Computed values

Task: estimate the BEEF-vdW result for Zr2TiSnS6Se2 (Cm, No. 8).
Answer: density of states within about 0.4 eV of the Fermi level 0.139 states/eV per atom

Q: What does r2SCANh give for MnGa2Se4 (I-4)?
A: The net magnetic moment is 0.71 μB per atom.

Task: estimate the r2SCAN+rVV10 result for ordered Sn0.5Ge0.5Se0.75Te0.25 (Pm, No. 6) (ε_[010] = +4.5%, uniaxial).
Answer: lattice constant a 4.541 Å, lattice constant b 4.207 Å, lattice constant c 11.39 Å, density 5.704 g/cm³, mean distance to the nearest neighbour 2.657 Å and shortest distance from Ge to its first shell of neighbours 2.538 Å

Task: estimate the GW (G0W0 from HSE06) result for BaSrScNbO6 (Cm).
Answer: computed smallest direct gap 4.960 eV

Task: estimate the MS2 result for Ga2BP3 (P3m1, No. 156).
Answer: hole mass (harmonic mean over directions) 0.268 m_e

Q: What does HISS give for ScCuSSe (C2/m, No. 12) (remark: doubtful)?
A: The mean electron effective mass is 0.84 electron masses.

Q: What does MACE-MPA-0 (machine-learned potential) give for Ba3Sr3As4P2 (P-62m, No. 189)?
A: The formation energy is -1.04 eV per atom.

Task: estimate the SevenNet-l3i5 (machine-learned potential) result for RbCdInBr6 (P312, No. 149).
Answer: formation energy -1.17 eV per atom

Q: What does PBEsol give for Cu5Sn (C2/m)?
A: The lowest optical phonon at the zone centre (negative if imaginary) is 87.75 cm⁻¹.

Q: What does HSE06 give for RbCdIrH6 (F-43m) (remark: without LO-TO splitting)?
A: The highest zone-center phonon frequency is 2065 cm⁻¹.

Task: estimate the r²SCAN result for MoAu (Pmmn, No. 59).
Answer: formation energy 0.20 eV per atom

Task: estimate the BEEF-vdW result for ordered Al0.5In0.5P0.25As0.25Sb0.5 (Cm, No. 8) (remark: without LO-TO splitting).
Answer: highest zone-center phonon frequency 334 cm⁻¹

Task: estimate the HSE06 result for BePbGe2P4 (I-4) (on the lattice of BeCdGe2P4).
Answer: computed band gap 0.00 eV

Task: estimate the PBEsol result for BaAsH (P2_1/m, No. 11).
Answer: lowest optical phonon at the zone centre (negative if imaginary) 48.02 cm⁻¹

Q: What does PBEsol give for ordered In0.5Ga2.5N2As (P1, No. 1)?
A: The bulk modulus is 122 GPa.

Task: estimate the HSEsol result for FeRuPt4 (Cmmm, No. 65) (remark: doubtful).
Answer: volume 14.2 Å³ per atom

Task: estimate the PBEsol result for Cs2NaAlH6 (Fm-3m, No. 225).
Answer: highest zone-centre vibration of the computed cell 1415 cm⁻¹

Q: What does r²SCAN give for w-BN (P63mc) (+0.75% shear strain between [11-20] and [1-100]) (remark: without LO-TO splitting)?
A: The highest zone-center phonon frequency is 1145 cm⁻¹.
In the lab, unstrained BN (hexagonal, AA' stacking, P63/mmc) shows a highest zone-centre phonon of 1366 cm⁻¹ (Raman spectroscopy).

Task: estimate the r²SCAN result for MgWS4 (P2/c) (-4.5% biaxial strain in the (100) plane).
Answer: energy relative to the unstrained cell 32.29 meV/atom and mean in-plane stress, positive in tension -5.673 GPa

Task: estimate the WC result for ordered Ga0.25Al0.75As0.75Sb0.25 (Cm, No. 8).
Answer: formation energy -0.35 eV per atom

Q: What does ωB97X give for CsLiZnSe2 (I-4m2, No. 119)?
A: The computed smallest direct gap is 7.322 eV.

Task: estimate the optB88-vdW result for rocksalt lead monoselenide (shear strain of +3.6% between the [001] and [110] directions).
Answer: computed smallest direct gap 0.420 eV
Measurements on unstrained PbSe (rocksalt, Fm-3m) find a smallest direct gap of 0.29 eV (300 K, direct).

Task: estimate the r²SCAN result for MgGa4O7 (C2/c) (at 6 GPa).
Answer: volume 11.7 Å³ per atom

Task: estimate the LDA result for InAl3N3As (P3m1, No. 156) (remark: doubtful: it includes the strain energy of another functional's geometry).
Answer: formation energy -0.74 eV per atom